| Compound | Space group | System | Method | Result | lab value |
|---|---|---|---|---|---|
| CrB$_2$ (chromium diboride) | #59 | - | r²SCAN | shear modulus μ 220 GPa; Young's modulus 497 GPa | CrB2 (P6/mmm): shear modulus = 175 GPa (single crystal, 300 K, rectangular parallelepiped resonance), Young's modulus = 540 GPa |
| Ge2(SO3)(SeO3)3 | R-3 | (10-11) surface | r2SCAN+rVV10 | specific surface energy 0.95 J m⁻² | - |
| CdBi$_8$Sr$_3$O$_{24}$ | #162 | - | r2SCAN+rVV10 | shear modulus μ 39 GPa; Young's modulus 103 GPa | - |
| rock-salt CdS | Fm-3m | - | r2SCAN+rVV10 | calculated density 6.00 g/cm³; E$_{compound}$ − E$_{competing}$ phases 38 meV per atom; E$_{coh}$ per atom 2.95 eV atom⁻¹ | CdS (P63mc): density = 4.87 g/cm³, cohesive energy = 538 kJ/mol, or 2.79 eV per atom (heats of formation) |
| Mg$_2$LiCsO$_3$ | #40 | - | r²SCAN | mean atomic volume 14.5 Å3/atom | - |
| FeV2N3 | P-6m2 | - | r²SCAN | incompressibility 270 GPa | - |
| Ru$_2$Sr$_2$NaSi$_2$ | #139 | - | r²SCAN | enthalpy of formation -0.56 eV atom⁻¹ | - |
| Li$_3$Sb$_2$P$_3$O$_{12}$ | #14 | - | DD-r2SCANH with spin-orbit coupling | theoretical E$_{gap}$ 6.64 eV | - |